First-principles data

compound; space group; expt.; functional; calculated energy gap [eV]
PbHfO3 (lead hafnium oxide); P4mm, tetragonal; PbHfO3 (perovskite, Pbam): band gap = 3.4 eV (optical measurement); HSE06@PBE; 3.27
VWIn; P3m1, trigonal; -; PBEsol+DMFT; 0.00